Computed values

| formula | space group | system | functional | remark | result | expt. |
|---|---|---|---|---|---|---|
| HfSTe | - | neutral S vacancy in a sheet, 36-atom cell | RPBE | doubtful | work function 4.31 eV | - |
| trigonal ZrTiVN$_{3}$ | P3m1, trigonal | Cl substituting for N (Cl$_\text{N}$) (next to 3 Ti and 3 V), 8.33% Cl-doped | PBEsol | - | lattice constant a 3.086 Å; lattice constant c 7.535 Å; mean distance from the doped site to its 6 nearest neighbours 2.417 Å; change in volume per atom 5.273 % | - |
| zabuyelite (dilithium carbonate) | - | - | PBE0@PBE | - | calculated smallest direct gap 8.143 eV | optical gap 7.5 eV (roughly, between 7.1 and 7.6 eV by the onset's assumed shape, at 295 K, by reflection electron energy loss spectroscopy) |
| triclinic In$_{4}$Ga$_{2}$P$_{3}$As$_{3}$ | P1, triclinic | - | PBE | - | lattice constant a 4.190 Å; lattice constant b 7.254 Å; lattice constant c 11.11 Å | - |
| orthorhombic AlGaN$_{2}$ | Pca2$_{1}$, orthorhombic | (100) slab, 5.5 Å thin film | PBEsol | - | electron affinity 3.58 eV | - |
| monoclinic CdHg$_{2}$Zn$_{3}$Se$_{6}$ | Cm, monoclinic | (010) slab, 12.7 Å thin film | PBEsol+D3 | - | electron affinity 4.74 eV | - |
| trigonal In$_{3}$GaSe$_{3}$S | P3m1, trigonal | N substituting for S (N$_\text{S}$), biaxially strained by -3% in the ordered crystal's own (0001) plane, 1 out of 4 | PBE+D3(BJ) | - | substitution energy 2.80 eV | - |
| rhombohedral dibismuth tritelluride | R$\bar{3}$m, rhombohedral | P substituting for Te (P$_\text{Te}$) (3-fold site), substituted fraction x = 1/21 | PBE+D3(BJ) | - | lattice constant a 4.349 Å; lattice constant c 30.27 Å; mean distance from the doped site to its 3 nearest neighbours 2.740 Å; change in volume per atom -1.690 % | - |
| monoclinic In$_{3}$Ga$_{2}$P$_{3}$As$_{2}$ | Cm, monoclinic | Cd substituting for In (Cd$_\text{In}$) (site 2 of 3), substituted fraction x = 1/9 | PBE | - | calculated gap between filled and empty levels 0.000 eV | - |
| CuAl5 | P2/m | - | PET-MAD-S 1.6 (machine-learned potential) | without LO-TO splitting | top optical phonon 377 cm-1 | - |
| triclinic Sn$_{3}$Si$_{5}$ | P1, triclinic | neutral Si vacancy defect (Vac$_\text{Si}$) (site 1 of 5), 32-atom supercell | PBEsol | - | density of states within about 0.4 eV of the Fermi level 0.195 states/eV per atom | - |
| In3PAsSb | Cm | (010) surface, 6.5 Å film | PW91 | - | electron affinity 4.40 eV | - |
| Cs2TiBrI2Cl3 | Cm | - | optB88-vdW | - | energy of formation -1.94 eV/atom | - |
| trigonal TiCuAl$_{3}$ | P3m1, trigonal | (11$\bar{2}$0) slab, 8.3 Å thin film | PBEsol | - | mean distance to the nearest neighbour 2.544 Å; distance between the film's outermost nuclei 6.361 Å; shortest distance between two atoms 2.457 Å | - |
| GeBi2S2Te2 | - | Cl substituting for S (6-fold site) in a sheet, 1 in 8 | PBEsol | doubtful | work function 4.81 eV | - |
| monoclinic Cd$_{4}$ZnHgTe$_{6}$ | Pm, monoclinic | - | rSCAN | - | calculated band gap 0.81 eV | - |
| trigonal Cd$_{6}$Se$_{2}$STe$_{3}$ | P31m, trigonal | - | HSEsol | - | calculated band gap 0.94 eV | - |
| trigonal SrMg$_{2}$FeH$_{8}$ | P$\bar{3}$m1, trigonal | (10$\bar{1}$0) slab, 3.9 Å thin film | MACE-MPA-0 (machine-learned potential) | - | surface energy 0.57 J/m2 | - |
| trigonal In$_{2}$AlAs$_{3}$ | P3m1, trigonal | (11$\bar{2}$0) slab, 8.5 Å thin film | LDA | - | electron affinity 4.30 eV | - |
| orthorhombic InGa$_{2}$PSb$_{2}$ | Imm2, orthorhombic | (010) slab, 8.6 Å thin film | PBE+D3 | doubtful: it includes the strain energy of another functional's geometry | surface energy 0.67 J/m2 | - |
| monoclinic GeSiN$_{2}$O | Cc, monoclinic | - | MACE-MPA-0+D3(BJ) (machine-learned potential) | - | volume 12.9 Å³/atom | - |
| hexagonal hafnium(IV) carbide | P6$_{3}$mc, hexagonal | Bi substituting for Hf (Bi$_\text{Hf}$) (5-fold site), substituted fraction x = 1/16 | HSEsol | doubtful | net spin moment of the cell 0.500 μB; largest spin moment on one atom 0.026 μB | - |
| HfZrN2 | P4/mmm | (110) surface, 6.8 Å film | PBE | - | surface energy 1.39 J/m2 | - |
| tetragonal strontium titanium trioxide | I4/mcm, tetragonal | (100) slab, 5.5 Å thin film | HSE06 | - | calculated band gap 4.80 eV | SrTiO3 (perovskite, I4/mcm): band gap 3.25 eV (single crystal, 8 K, time-gated photoluminescence) |